First-principles data

Measurements on unstrained Co (Fm-3m) find a volume of 11.13 Å³/atom (diffraction). According to GGA-PBEsol, Co in Fm-3m (uniaxial [110] strain of -1%) has an atomic volume of 10.3 A^3/atom.
In the lab, Cu (Fm-3m) shows a volume of 11.79 Å³/atom (293 K, diffraction). At the EAM (force field) level, hcp Cu (initial structure: hcp) shows an atomic volume of 12.0 A^3/atom.
According to PET-OMat-S (machine-learned potential), Mg2TlAlCl8 in Cmmm (at 1 GPa) (remark: doubtful: it relaxed to a cell whose proportions differ from the given one's by over 8%) has an atomic volume of 26.9 A^3/atom.
At the Stillinger-Weber (force field) level, CdHgSTe in R3m (under 0.5 GPa pressure) shows an atomic volume of 28.7 A^3/atom.
At the PBE+D3 level, Mg4CBr4 in I4/mmm (at 1.5 GPa) shows an atomic volume of 19.4 A^3/atom.
According to GGA-PBE, GaAl2InO6 in R3 (under biaxial strain of +2% in the (0001) plane) has an atomic volume of 10.3 A^3/atom.
At the SevenNet-0 (machine-learned potential) level, SrBa4O5 in I4/mmm shows an atomic volume of 21.3 A^3/atom.
According to GGA-PBEsol, GeSi3O8 in Fmm2 has an atomic volume of 18.5 A^3/atom.
According to PET-OMAD-S (machine-learned potential), Zn2SSe in Cm has an atomic volume of 20.8 A^3/atom.
Experiment gives Se (P21/c) at ambient pressure a volume of 30.28 Å³/atom (diffraction). At the PBE+D4 level, Se in P3_121 (under 4 GPa pressure) shows an atomic volume of 21.9 A^3/atom.
Experiment gives PbSe (Fm-3m) a volume of 28.45 Å³/atom (120 K, diffraction). At the GGA-PBE level, rock salt PbSe shows an atomic volume of 30.0 A^3/atom.
At the GGA-PBE level, Al4GaBN6 in Cm (under 3 GPa pressure) shows an atomic volume of 9.9 A^3/atom.
When TiB2 (P6/mmm) at ambient pressure is measured, the volume is 8.59 Å³/atom (diffraction). According to GGA-PBE, AlB2-type TiB2 in P6/mmm (under 4 GPa pressure) has an atomic volume of 8.4 A^3/atom.
At the GGA-PBE level, AlB2-type NbB2 in P6/mmm shows an atomic volume of 9.3 A^3/atom.
Experimentally, unstrained V2GeO4F2 (Pnma) has a volume of 11.33 Å³/atom (diffraction). According to PET-OMat-S (machine-learned potential), V2GeO4F2 in Pnma (under biaxial strain of -2% in the (100) plane) has an atomic volume of 11.8 A^3/atom.
Experiment gives AgAsSe2 (R-3m) a volume of 22.54 Å³/atom (diffraction). At the DFT-LDA level, AgAsSe2 in R-3m shows an atomic volume of 20.3 A^3/atom.